tetragonal HfTe (hafnium telluride) (P4/nmm, #129) by G0W0 from r2SCAN → inelastic lifetime τ of 2 eV electrons in the G0W0 approximation 3.9 fs, mean free path for inelastic scattering of 2 eV electrons at the G0W0 level 1.7 nm, mean free path for inelastic scattering of 5 eV electrons at the G0W0 level 0.9 nm, inelastic lifetime τ of 2 eV holes in the G0W0 approximation 5.7 fs, inelastic mean free path (IMFP) of 2 eV holes from G₀W₀ 1.2 nm
rhombohedral Ba2 K1 O12 Sr1 Ta2 Ti2 (R-3m, #166) by DFT-r2SCAN → cell volume per atom 12.9 Å³ per atom
BeGa2GeN4 (I-42m) by r2SCAN+rVV10 → cell volume per atom 10.2 Å³ per atom
Mg5SiAs2 (R-3m), wavelength: 850, thickness: 600, diameter: 5, bias: 1.2, gap: HSE06, bands: hse06 by HSE06, with r2SCAN's spin-orbit correction → calculated bandgap of the photodiode absorber 1.05 eV
tetragonal In2AlSb3 (indium aluminum antimonide) (I-4m2, #119) by r2SCAN+rVV10 → cell volume per atom 32.7 Å³ per atom
tetragonal HgCd2 intermetallic (I4/mmm, #139), (111) face by r2SCAN+rVV10 → E_surf 0.69 J m⁻²
K2TlGaSn4 (Cc), temperature: 600, bands: hse06, carriers: holes, doping: 19 by phonons at Γ and the response to a field (r2SCAN) → relative permittivity εr (static, AMSET input) 30.4, effective PO phonon energy ħω_PO 8 meV
orthorhombic HfZrAl5Si (hafnium zirconium aluminum silicide) (Pmm2, #25), (011) face by DFT-r2SCAN → E_surf 1.66 J m⁻²
tetragonal La2 O2 Se1 (I4/mmm, #139) by DFT-r2SCAN → theoretical density 6.24 g/cm³, ΔE vs. competing phases -113 meV per atom, energy of cohesion 6.61 eV per atom
monoclinic ZrSn7O16 (zirconium tin oxide) (P2/m, #10), temperature: 300 by DFT-r2SCAN → largest eigenvalue of κ_lat (r2SCAN, phonon BTE, T = 300 K) 40.81 W m-1 K-1, average LTC at 300 K excluding isotope scattering, from r2SCAN Boltzmann transport calculations 32.66 W m-1 K-1, fractional four-phonon contribution to the inverse lifetime of heat-carrying phonons at 300 K from Boltzmann transport theory at the r2SCAN level 3.5 %, thermal-conductivity-weighted median phonon mean free path at 300 K from r2SCAN BTE calculations 64.1 nm, κ_lat along the a axis at 300 K from the phonon Boltzmann equation in r2SCAN 26.23 W m-1 K-1, lattice contribution to the thermal conductivity along b at 300 K (Boltzmann transport, r2SCAN meta-GGA) 40.81 W m-1 K-1
Zr6ON2 (Pnnm) by DFT-r2SCAN → cell volume per atom 16.1 Å³ per atom
InAl4N5 (I-4) by r2SCAN+rVV10 → shear modulus of elasticity 112 GPa, Young's modulus 282 GPa
monoclinic Au3ScO6 (gold scandium oxide) (C2/m, #12), temperature: 300 by Boltzmann equation in r2SCAN → average lattice thermal conductivity at 300 K from the Boltzmann transport equation with r2SCAN 7.21 W m-1 K-1, lowest directional κL at 300 K (r2SCAN, phonon BTE) 3.28 W m-1 K-1, ratio of κL in the most conductive direction to that in the least conductive at 300 K (Boltzmann transport, r²SCAN) 3.23, r2SCAN Boltzmann-equation mean phonon linewidth relative to frequency at 300 K 1.74 %, relative coherence contribution to the lattice thermal conductivity at 300 K (BTE, r2SCAN) 4.16 %
tetragonal Ag4Mn3O8 (silver manganese oxide) (P4_12_12, #92) by r2SCAN+U → maximum local magnetic moment 2.66 μ_B, saturation magnetization 0.59 T, energy change from FM to the most stable non-FM ordering 9 meV per magnetic atom
orthorhombic Na4Bi3 intermetallic (Immm, #71) by vdW-DF3-opt2 → heat of formation -0.32 eV per atom
orthorhombic CaPd3O6 (calcium palladium oxide) (Cmmm, #65), temperature: 300 by Boltzmann equation in r2SCAN → average lattice thermal conductivity at 300 K from the Boltzmann transport equation with r2SCAN 40.37 W m-1 K-1, lowest directional κL at 300 K (r2SCAN, phonon BTE) 35.03 W m-1 K-1, ratio of κL in the most conductive direction to that in the least conductive at 300 K (Boltzmann transport, r²SCAN) 1.26, r2SCAN Boltzmann-equation mean phonon linewidth relative to frequency at 300 K 0.60 %, relative coherence contribution to the lattice thermal conductivity at 300 K (BTE, r2SCAN) 0.52 %
hexagonal Hf2S (hafnium sulfide) (P6_3/mmc, #194) by DFT-r2SCAN → heat of formation -1.18 eV per atom
orthorhombic GdMnCoCu3 intermetallic (Amm2, #38) by DFT-r2SCAN → maximum local magnetic moment 7.24 μ_B, saturation magnetization 0.37 T, modulus of the electron spin polarization P(EF) 43 %, energy change from FM to the most stable non-FM ordering -84 meV per magnetic atom
half-Heusler MgNiBi (F-43m, #216) by r2SCAN+rVV10, with independent particles → imaginary part of the film's refractive index at 193 nm 2.16, index of refraction of the film at 193 nm 1.14, absorber thickness for OD = 3 at λ = 193 nm 52 nm
orpiment (As2S3), temperature: 300 by Boltzmann equation in r2SCAN+rVV10 → average lattice thermal conductivity at 300 K from the Boltzmann transport equation with r2SCAN 3.22 W m-1 K-1, lowest directional κL at 300 K (r2SCAN, phonon BTE) 0.95 W m-1 K-1, lattice thermal conductivity anisotropy κ_max/κ_min at 300 K (dispersion-corrected r2SCAN) 6.4, mode-averaged phonon linewidth normalized by frequency at 300 K in r2SCAN with van der Waals corrections 1.2 %, relative coherence contribution to the lattice thermal conductivity at 300 K (BTE, r2SCAN) 4.00 %; vs measured: As2S3 (amorphous, glass): thermal conductivity = 0.17 W/(m K)
cubic Ca3SnTe4 (calcium tin telluride) (Pm-3m, #221), (100) face by r2SCAN+rVV10 → E_surf 0.43 J m⁻²
rhombohedral In5 S4 Se2 (R-3m, #166) by r2SCAN+rVV10 → cell volume per atom 23.5 Å³ per atom
monoclinic Ba4 Bi2 O12 Ta1 Y1 (P2/m, #10) by derived from HSE06, and from the Bethe-Salpeter equation (on r2SCAN's bands, from G0W0's gap), with any spin-orbit correction → lowest bright exciton energy (incl. any SOC shift) 1.94 eV
tetragonal YNbRu4Sn2 intermetallic (P4/mmm, #123) by DFT-r2SCAN → heat of formation -0.45 eV per atom
double perovskite Lu2CoMnO6 by r2SCAN+U → magnetic moment 0.60 Bohr magnetons per atom; vs measured: saturation moment per atom = 0.6 μB (monoclinic double perovskite, ceramic, in a saturating field, 0.5 K, pulsed-field extraction magnetometry)
monoclinic Cs1 Se1 Te2 Tl1 Zr1 (P2_1/c, #14) by DFT-r2SCAN → theoretical density 5.60 g/cm³, energy of cohesion 3.70 eV per atom
triclinic Cs1 F14 N1 O2 W2 (P-1, #2), (1-10) face by r2SCAN+rVV10 → E_surf 0.23 J m⁻²
rhombohedral MgPdO3 (magnesium palladium oxide) (R-3, #148) by G0W0 from r2SCAN, with spin-orbit coupling where it matters, averaged at 300 K, over all directions → mean effective mass of conduction electrons from one-shot GW 2.23 m_e
orthorhombic F1 N1 O2 (Fmm2, #42) by r2SCAN+rVV10 → cell volume per atom 13.1 Å³ per atom
cubic Ag3VTe4 (silver vanadium telluride) (P-43m, #215) by r2SCAN+rVV10 → bulk modulus B0 22 GPa
trigonal Cu15 Ge1 S24 Zn8 (P3m1, #156), (11-20) face by DFT-r2SCAN → E_surf 0.55 J m⁻²
orthorhombic S4 Sn5 Te1 (Cmc2_1, #36) by DFT-HSE06 → calculated smallest direct gap 1.66 eV